Calculated properties

r²SCAN gives LaRh2P (Cmcm) an average volume per atom of 18.3 Å3/atom.

r2SCAN+U predicts that CuSO4·3H2O (Cc) has an average volume per atom of 8.8 Å3/atom. When CuSO4·3H2O (Cc) is measured, the volume is 8.85 Å³/atom (diffraction).

r2SCAN+rVV10 gives Cu2SnCl6 (R3) an average volume per atom of 22.7 Å3/atom.

r²SCAN predicts that Zr2W2C3 (C2/m) has an average volume per atom of 13.1 Å3/atom.

r²SCAN predicts that Y3Cu9Al2 (Immm) has an average volume per atom of 15.9 Å3/atom.

r²SCAN gives ScHfAl2 (Cmmm) an average volume per atom of 18.9 Å3/atom.

r²SCAN predicts that NiZr3S6 (R-3) has an average volume per atom of 19.7 Å3/atom.

r²SCAN predicts that Hf2FePt9 (P4/mmm) has an average volume per atom of 15.6 Å3/atom.

r2SCAN+U gives LaFe12O19 (Cmcm) an average volume per atom of 10.8 Å3/atom.

r²SCAN gives CaTa3S6 (P63/mcm) an average volume per atom of 20.8 Å3/atom.

r2SCAN+rVV10 gives ReTe2Cl4 (I-4) an average volume per atom of 28.4 Å3/atom.

r2SCAN+rVV10 gives RbNaCdCl4 (P21/m) an average volume per atom of 28.7 Å3/atom.

r²SCAN gives La3Sc (Pm-3m) an average volume per atom of 33.8 Å3/atom.

r2SCAN+rVV10 gives CaCdI4 (C2/m) an average volume per atom of 38.1 Å3/atom.

r2SCAN+rVV10 gives Rb2LiPbI5 (Cmc21) an average volume per atom of 40.6 Å3/atom.

r²SCAN predicts that FeRu6P4 (P-6m2) has an average volume per atom of 13.4 Å3/atom.

r²SCAN gives Y4Mg3Rh (P4/mmm) an average volume per atom of 25.5 Å3/atom.

r²SCAN gives KVO2(SeO4)·3H2O (P21) an average volume per atom of 11.0 Å3/atom.

r²SCAN gives Ca2Ru3RhSi4 (P-4m2) an average volume per atom of 16.8 Å3/atom.

r²SCAN predicts that Pd6InSb (P4/mmm) has an average volume per atom of 16.1 Å3/atom.

r2SCAN+rVV10 gives Sn3BiAs4 (Cmmm) an average volume per atom of 24.2 Å3/atom.

r2SCAN+rVV10 predicts that CsTlAg2Cl4 (I222) has an average volume per atom of 29.5 Å3/atom.

r²SCAN gives Zr3TiN (C2/m) an average volume per atom of 18.5 Å3/atom.

r2SCAN+U predicts that BaVF4 (Cmcm) has an average volume per atom of 15.2 Å3/atom.

r2SCAN+rVV10 predicts that RbMnAuTe2 (Cmme) has an average volume per atom of 31.8 Å3/atom.

r2SCAN+rVV10 gives FrRb2Br3 (P-3m1) an average volume per atom of 43.2 Å3/atom.

r2SCAN+rVV10 predicts that Sr4AsPCl2 (P2/m) has an average volume per atom of 30.1 Å3/atom.

r²SCAN predicts that LiNiZnGa (F-43m) has an average volume per atom of 12.3 Å3/atom.

r²SCAN predicts that Ni12Ga3As (P4/mmm) has an average volume per atom of 11.1 Å3/atom.

r²SCAN gives MnAu2Zn2 (C2/m) an average volume per atom of 15.6 Å3/atom.

r²SCAN gives Y2RuRhGe2 (Pmc21) an average volume per atom of 18.7 Å3/atom.

r2SCAN+rVV10 gives LiTl3Zr2Se6 (C2/m) an average volume per atom of 25.7 Å3/atom.